Calculated properties

compound, space group, system, theory, remark, result, measured
Al2Cu, P-3m1, "Zn substitutional on Al (ZnAl), 1 in 18", DFT-PBEsol, -, lattice constant a 2.843 Å; lattice constant c 6.156 Å; mean distance from the doped site to its 12 nearest neighbours 2.747 Å; change in volume per atom -0.673 %, -
Cu2GaAlO4, P-3m1, "neutral antisite Cu on the Ga sublattice (CuGa), under -1.2% of biaxial strain in the (0001) plane, 32-atom cell", LDA+U, -, net spin moment of the cell 2 μB; largest spin moment on one atom 0.842 μB, -
WHf2MoSe8, Pmm2, -, PBE+D3(BJ), -, density 8.108 g/cm³; mean distance to the nearest neighbour 2.576 Å; lattice constant a 3.419 Å; lattice constant b 12.61 Å; lattice constant c 6.026 Å; mean distance from Mo to its 6 nearest neighbours 2.562 Å, -
MgZn2S3, Cm, "(010) slab, 5.7 Å film", DFT (LDA), -, calculated smallest direct gap 2.514 eV, -
antifluorite dipotassium monosulfide, -, "(111) slab, 17.0 Å film", DFT (r2SCAN), -, surface energy 0.20 J/m2, -
Ge5Si, Imm2, -, DFT-PBE, -, volume 23.3 Å³/atom, -
rutile germanium(IV) oxide, -, "(100) slab, 11.2 Å film", revPBE, -, calculated band gap 1.86 eV, "bulk GeO2 (rutile, P42/mnm): band gap 4.68 eV"
Mn2CrO4, C2/c, -, DFT-PBEsol, -, largest spin moment on one atom 4.102 μB, -
TiCoSi, Pnma, "(010) slab, 3.7 Å film", DFT-PBEsol, -, mean distance to the nearest neighbour 2.333 Å; distance between the film's outermost nuclei 2.051 Å; shortest distance between two atoms 2.318 Å, -
Al3InGa2Se4S2, Cm, -, PBE+D3(BJ), -, density 4.076 g/cm³; mean distance to the nearest neighbour 2.415 Å; lattice constant a 19.35 Å; lattice constant b 3.726 Å; lattice constant c 9.163 Å; β of the conventional cell 118.1 °, -
InAl5, C2/m, "(010) slab, 9.1 Å film", DFT (LDA), doubtful: it includes the strain energy of another functional's geometry, surface energy 1.02 J/m2, -
Mn2CoNiP2, Pmn21, "(100) surface, 5.1 Å film", DFT-PBEsol, -, surface energy 2.30 J/m2, -
rock salt strontium monoselenide, Fm-3m, "(110) slab, 13.2 Å film", DFT (r2SCAN), -, mean distance to the nearest neighbour 3.055 Å; distance between the film's outermost nuclei 11.09 Å; shortest distance between two atoms 3.006 Å, -
nickel disilicide, Fm-3m, -, DFT (r2SCAN), -, density of states within about 0.2 eV of the Fermi level 0.271 states/eV per atom; mean Fermi velocity 6.651 10⁵ m/s, -
caesium silver antimony bromide double perovskite, Fm-3m, "Se substitutional on Br (SeBr), 1 in 18", DFT-PBEsol, -, lattice constant a 11.02 Å; mean distance from the doped site to its 2 nearest neighbours 2.560 Å; change in volume per atom -1.635 %, -
Ag3In, P-3m1, -, DFT (r2SCAN), -, volume 18.9 Å³/atom, Ag3In (Pm-3m): volume 17.79 Å³/atom (diffraction)
MgCdTe2, P3m1, "(11-20) surface, 4.6 Å film", WC, doubtful: it includes the strain energy of another functional's geometry, surface energy 0.31 J/m2, -
K2AgTaS4, Fddd, -, DFT-PBE, -, calculated smallest direct gap 2.486 eV, -
InGaAsSb, P3m1, "(11-20) surface, 4.3 Å film", DFT-PBEsol, -, ionization potential 5.22 eV, -
VCr2O6, P42/mnm, "(001) surface, 4.3 Å film", rSCAN, -, electron affinity 4.97 eV, -
Cu3Mg3P4, P-43m, -, SevenNet-0 (machine-learned potential), -, formation energy -0.27 eV/atom, -
beta-GaS, P63/mmc, "sheet, 2 layers", r2SCAN+D3(BJ), -, calculated smallest direct gap 2.803 eV, "bulk GaS (hexagonal layered, P63/mmc): smallest direct gap 3.1 eV"
rutile titanium(IV) oxide, P4_2/mnm, "N substitutional on O (NO), 1 in 16", DFT-PBEsol, -, net spin moment of the cell 1 μB; largest spin moment on one atom 0.457 μB, -
scandium orthoaluminate, R32, "Zn substitutional on Al (ZnAl), 1 in 8", DFT-PBEsol, -, substitution energy 5.79 eV, -
TaNbO5, Cm, "(010) slab, 9.6 Å film", DFT (r2SCAN), -, calculated band gap 2.48 eV, -
InAlPSb, Pmm2, "neutral vacant Al site (VAl), 32-atom cell", DFT (r2SCAN), "doubtful: the moment doesn't fit the electron count, so bands are partly filled on this k-mesh", calculated widest gap near the Fermi level 0.305 eV; calculated gap between filled and empty levels 0.000 eV, -
BaPtSi3, I4mm, "neutral C in an interstitial position (C(i)), 25-atom cell, from the pure elements", optB88-vdW, doubtful: it includes the strain energy of another functional's geometry, formation energy 1.41 eV, -
In4SbP3, P-43m, -, DFT (LDA), -, bulk modulus 63 GPa, -
HfTiN2, P3m1, -, rSCAN, -, density of states within about 0.4 eV of the Fermi level 0.357 states/eV per atom, -
dinickel boride, I4/mcm, "N substitutional on B (NB), 1 in 8", DFT (r2SCAN), -, density of states within about 0.4 eV of the Fermi level 0.629 states/eV per atom, -
3C-carborundum, F-43m, "(110) slab, 4.6 Å film, hydrogen-capped", DFT (r2SCAN), -, calculated band gap 3.11 eV, "bulk SiC (3C, F-43m): band gap 2.2 eV (bulk)"
SnGe2SeTe2, P3m1, "(11-20) slab, 4.2 Å film", DFT-PBE, -, surface energy 0.17 J/m2, -